DFT results

tetragonal CaC4O4 [I41/amd] by GW (G₀W₀@r2SCAN) => calculated widest gap near the Fermi level 7.040 eV, calculated gap between filled and empty levels 7.040 eV
CoAlCl6, v_Co (q = 0) center in a sheet, 32-atom cell by r2SCAN+rVV10 => calculated widest gap near the Fermi level 1.444 eV, calculated gap between filled and empty levels 0.000 eV
monoclinic BeHg3Zn2Te6 [Cm], Bi_Te center (next to 1 Hg and 3 Zn), 1 in 18 by hybrid DFT (HSE06) => calculated widest gap near the Fermi level 0.848 eV, calculated gap between filled and empty levels 0.000 eV
In5Al3P7As [R3m] by hybrid DFT (HSE06) => calculated widest gap near the Fermi level 1.459 eV, calculated gap between filled and empty levels 1.459 eV
B2PSb [R3m] by hybrid DFT (HSE06) => calculated widest gap near the Fermi level 0.944 eV, calculated gap between filled and empty levels 0.944 eV
triclinic Ba2LaRuO6 [P-1] by B1WC (remark: not the ground state) => calculated widest gap near the Fermi level 1.906 eV, calculated gap between filled and empty levels 1.906 eV, largest spin moment on one atom 2.110 μB; vs observed: ordered moment = 1.96 μB (powder, for Ru, neutron diffraction)
trigonal Bi5SbTe9 [P3m1] by HSE06+D3(BJ) => calculated widest gap near the Fermi level 0.756 eV, calculated gap between filled and empty levels 0.756 eV
monoclinic HfGeO4 [C2/c], Bi_Hf center, 1 in 4 by hybrid DFT (HSE06) (remark: doubtful: the moment doesn't fit the electron count, so bands are partly filled on this k-mesh) => calculated widest gap near the Fermi level 3.774 eV, calculated gap between filled and empty levels 0.000 eV, net spin moment of the cell 0.753 μB, largest spin moment on one atom 0.181 μB
monoclinic Mg2Ni3O8 [C2/m], N_O center (next to 1 Mg and 2 Ni), 1 in 16 by DFT (PBEsol) => calculated widest gap near the Fermi level 0.597 eV, calculated gap between filled and empty levels 0.597 eV
tetragonal MgIn2Po4 [I-4], Po_Mg (q = 0) center, 35-atom cell by hybrid DFT (HSE06) (remark: doubtful: the run may have ended in a false, metastable or unconverged electronic or spin state) => calculated widest gap near the Fermi level 0.859 eV
triclinic ordered In0.5Ga0.5S0.125Se0.875 [P1] by LC-ωPBE => calculated widest gap near the Fermi level 5.906 eV, calculated gap between filled and empty levels 5.906 eV
YCuOSe [P4/nmm] by DFT (PBEsol) => calculated widest gap near the Fermi level 1.319 eV, calculated gap between filled and empty levels 1.319 eV; vs observed: optical gap = 2.58 eV (polycrystal, bulk)
rhombohedral In6AlSb7 [R3] by evGW0@r2SCAN => calculated widest gap near the Fermi level 0.551 eV, calculated gap between filled and empty levels 0.551 eV
cubic LiCu3TiTe4 [P-43m], Cd_Li center, 1 in 4 by DFT (PBEsol) => calculated widest gap near the Fermi level 0.729 eV, calculated gap between filled and empty levels 0.228 eV; vs observed: undoped LiCu3TiTe4 (P-43m): band gap = 1.34 eV (powder, diffuse reflectance)
trigonal Y2H2BrI3 [P3m1], v_I (q = 0) center (site 1 of 3), 32-atom cell by r2SCAN+D3(BJ) => calculated widest gap near the Fermi level 1.908 eV, calculated gap between filled and empty levels 0.892 eV
hexagonal Mg2Mo3O8 [P63mc] by B1WC (remark: doubtful: this method may have relaxed the cell to another structure than the given one) => calculated widest gap near the Fermi level 1.960 eV, calculated gap between filled and empty levels 1.960 eV
trigonal ordered Mg0.25Zn0.75S0.5Se0.5 [P3m1] by DFT (PBEsol) => calculated widest gap near the Fermi level 1.337 eV, calculated gap between filled and empty levels 1.337 eV
CdHgC4N4S4 [I-4], P substituting for S, 8.33% P by DD-RSH-CAM (remark: doubtful) => calculated widest gap near the Fermi level 3.263 eV; vs observed: undoped CdHgC4N4S4 (I-4): band gap = 3.27 eV
CaGe2O5 [P-1], Pt substituting for Ca, 1 in 4 by DFT (PBEsol) => calculated widest gap near the Fermi level 0.695 eV, calculated gap between filled and empty levels 0.695 eV
orthorhombic CuInHfSe4 [Imma] by hybrid DFT (HSE06) => calculated widest gap near the Fermi level 0.917 eV, calculated gap between filled and empty levels 0.917 eV
open-framework Si (Si24) [Cmcm], vanadium on a lattice site (site 2 of 3), 1 in 36 by hybrid DFT (HSE06) => calculated widest gap near the Fermi level 0.762 eV, calculated gap between filled and empty levels 0.762 eV, net spin moment of the cell 1.001 μB, largest spin moment on one atom 1.602 μB; vs observed: undoped Si (Cmcm): band gap = 1.29 eV (powder, optical absorption edge)
monoclinic ordered Cd0.5Zn0.5S [Cm], Hg_Cd center (site 1 of 2), 1 in 8 by r2SCANh => calculated widest gap near the Fermi level 2.388 eV, calculated gap between filled and empty levels 2.388 eV
tetragonal AgInSe2 by B1WC => calculated widest gap near the Fermi level 0.969 eV, calculated gap between filled and empty levels 0.969 eV; vs observed: band gap = 1.2 eV (chalcopyrite, direct)
monoclinic HgZn2SSe2 [Cm], Zn_Hg (q = 0) center, 36-atom cell by vdW-DF => calculated widest gap near the Fermi level 0.763 eV, calculated gap between filled and empty levels 0.763 eV